First-principles data

Y2SnTe4 (No. 8); revM06; calculated band gap E_g: 2.45 eV
YAgSSe (No. 4), P = 6 GPa; HSE06; calculated band gap E_g: 1.84 eV
Ta6AlGaP (P-6); rev-vdW-DF2; calculated band gap E_g: 0.00 eV
SbAlCl6 (No. 12); HSE06+D3; calculated band gap E_g: 4.56 eV
Ba2CdZnO2S2 (P3m1); GLLB-SC; calculated band gap E_g: 3.81 eV
MnS6F2 (C2/m), -2.4% biaxial strain in the (010) plane; M11; calculated band gap E_g: 7.03 eV
ordered Hg0.4Mg0.6S0.2Se0.8 (No. 160), +1.6% strain applied along the [0001] axis; r2SCAN+D3(BJ); calculated band gap E_g: 0.51 eV
SiSe2 (P-3m1), +2.25% biaxial strain in the (0001) plane; r2SCAN+rVV10; calculated band gap E_g: 0.75 eV; vs lab value: unstrained SiSe2 (phase not stated): band gap 2.4 eV
HfZrSn2S8 (C2/m), +2.4% biaxial strain in the (001) plane; LDA (remark: doubtful: the gap is so narrow that the bands may be crossed or inverted); calculated band gap E_g: 0.03 eV
WNiP (No. 189); r²SCAN; calculated band gap E_g: 0.00 eV
C2CdN2 (No. 136); rVV10; calculated band gap E_g: 3.79 eV
V3Fe2 (No. 12); HSE06; calculated band gap E_g: 0.00 eV
cubic antiperovskite Ca3GeO (Pm-3m), +3% biaxial strain in the (001) plane; HSE06; calculated band gap E_g: 0.30 eV; vs lab value: unstrained Ca3GeO (Imma): band gap 0.8 eV (powder, diffuse reflectance)
Ag2BiSbO4 (No. 5), in the unit cell of K2BiSbO4; LDA; calculated band gap E_g: 0.57 eV
InGaS3 (Cmc21), +1.2% biaxial strain in the (010) plane; PBEsol+D3; calculated band gap E_g: 1.57 eV; vs lab value: unstrained InGaS3 (P61): band gap 2.73 eV (imaging spectroscopic ellipsometry)
Pb4GeSe2Te3 (No. 107), in the unit cell of Pb4SnSe2Te3; HSE06; calculated band gap E_g: 1.13 eV
FeCoSi (No. 62), (010) biaxial strain, ε_∥ = +2.4%, ε_⊥ = 0; HISS; calculated band gap E_g: 0.00 eV
Ba2SnO2S2 (No. 11); r²SCAN; calculated band gap E_g: 2.74 eV
WTiTa2O8 (No. 8), in the unit cell of WTiV2O8; TM; calculated band gap E_g: 0.00 eV
NpOI (No. 129); HSE06+D3(BJ) (remark: doubtful); calculated band gap E_g: 0.69 eV
lutetium sesquioxide (Lu2O3) (No. 63), under biaxial strain of -2% in the (010) plane; r2SCAN+rVV10; calculated band gap E_g: 2.80 eV; vs lab value: unstrained Lu2O3 (Ia-3): band gap 5.5 eV
ordered Pb2SnS1.5Te1.5 (No. 156); HSEsol; calculated band gap E_g: 0.47 eV
elemental selenium (Se) (No. 20), +0.5% strain applied along the [100] axis; evGW0@r2SCAN; calculated band gap E_g: 1.79 eV; vs lab value: unstrained Se (P3121): band gap 1.8 eV (298 K)
Fe10Ga5Sn (No. 71); r²SCAN (remark: doubtful: it relaxed to a cell whose proportions differ from the given one's by over 8%); calculated band gap E_g: 0.00 eV
Co3Ir3Al5Ge (Cmm2); r²SCAN; calculated band gap E_g: 0.00 eV
C20H18 (No. 5), P = 3 GPa; PBE0; calculated band gap E_g: 4.34 eV
La4BiS7 (P-4m2), at 2 GPa; PBEsol; calculated band gap E_g: 0.00 eV
hexagonal gadolinium sesquioxide (No. 164), (10-10) biaxial strain, ε_∥ = +1.5%, ε_⊥ = 0; PBEsol; calculated band gap E_g: 2.93 eV; vs lab value: unstrained Gd2O3 (bixbyite, Ia-3): band gap 5.3 eV
Ba3Ge2Si2 (Immm); mBEEF; calculated band gap E_g: 0.00 eV
Cd3Zn2Se3Te2 (Cm), -0.75% uniaxial strain along [100]; PBEsol; calculated band gap E_g: 0.43 eV
MgZrSe2 (No. 194); HSE06; calculated band gap E_g: 0.69 eV
Sr2CuO2I (No. 166); GW (G₀W₀@r2SCAN); calculated band gap E_g: 3.69 eV